Simulation summary

At the MS2 level, triclinic Rb$_2$Sb$_2$Se$_3$Te (P1) shows a calculated direct gap E$_g$,dir of 1.576 eV.
At the TASK level, 3R-CCl$_2$Lu$_2$ (3 GPa) shows a calculated direct gap E$_g$,dir of 1.811 eV.
At the HSE06 level, orthorhombic GeSeTe (I2$_1$2$_1$2$_1$) shows a calculated direct gap E$_g$,dir of 1.715 eV.
In experiments on unstrained ZnGeN2 (Pna21), the band gap is 3.2 eV (powder, diffuse reflectance at room temperature). According to r²SCAN, β-NaFeO2-type zinc germanium nitride (ε_[001] = -1%, uniaxial) has a calculated direct gap E$_g$,dir of 2.346 eV.
According to HSE06, monoclinic AuBr$_2$ClK$_2$Rb$_2$ (P2/m) (under biaxial strain of +3.6% in the (001) plane, other dimensions fixed) has a calculated direct gap E$_g$,dir of 3.744 eV, an E(ε) − E(0) of 7.730 meV per atom and a mean in-plane stress (negative in compression) of 0.868 GPa.
According to HSE06@PBE, a sheet of SnTe has a calculated direct gap E$_g$,dir of 0.838 eV.
According to HSE06, rhombohedral Li$_2$NaRh$_3$Se$_6$ (R-3) has a calculated direct gap E$_g$,dir of 1.710 eV.
At the HSE06 level, tetragonal carbon dioxide (P4$_2$/mnm) shows a calculated direct gap E$_g$,dir of 2.473 eV.
According to r2SCAN-L, TiPt2Se3Te3 (P31m) has a calculated direct gap E$_g$,dir of 0.222 eV.
According to PBEsol, cubic Ag$_{15}$Cl$_3$P$_4$S$_{16}$ (I-43d) ((110) biaxial strain, ε = -1.5%) (remark: doubtful: the cells may differ in a second way, such as a distortion that only some of them made, so their differences needn't come from the stated change) has a calculated direct gap E$_g$,dir of 1.192 eV.
At the r2SCAN+D4 level, C22H12S2 (P21) (at 4 GPa) shows a calculated direct gap E$_g$,dir of 1.399 eV.
At the HSE06+D3(BJ) level, rhombohedral AsScSeTe$_2$ (R-3m) (lattice fixed to that of ScSbSeTe$_2$) shows a calculated direct gap E$_g$,dir of 1.055 eV.
At the B1WC level, tetragonal InPt$_2$SbTi$_2$ (I-42d) ((001) biaxial strain, ε = +2.4%) shows a calculated direct gap E$_g$,dir of 1.433 eV.
According to HSE06, tetragonal NNbO$_2$Pb (P4/mmm) (3 GPa) has a calculated direct gap E$_g$,dir of 0.573 eV.
When As2In5P3 (alloy, F-43m) is measured, the band gap is 0.93 eV (film, 4 K, photoluminescence). According to HSE06, monoclinic As$_2$In$_5$P$_3$ (C2) has a calculated direct gap E$_g$,dir of 0.982 eV.
At the DSH level, triclinic C$_6$H$_5$FN$_2$ (P-1) shows a calculated direct gap E$_g$,dir of 6.375 eV.